PbBa$_4$Te$_5$ (I4/mmm, #139); rev-vdW-DF2; lowest optical phonon at the zone centre (negative if imaginary): -51.49 cm⁻¹
t-ZrO$_2$, -2% uniaxial deformation along [001]; DFT (LDA); volume: 11 Å³ per atom; vs measured: unstrained ZrO2 (P42/nmc): volume = 11.13 Å³/atom (diffraction)
CdRbSb (P6$_3$/mmc, #194); DFT-HSE06; calculated smallest direct gap: 0.650 eV
In$_2$Ti$_6$O (P4/mmm, #123); DFT-PBEsol; phonon-limited resistivity at 300 K: 100 μΩ cm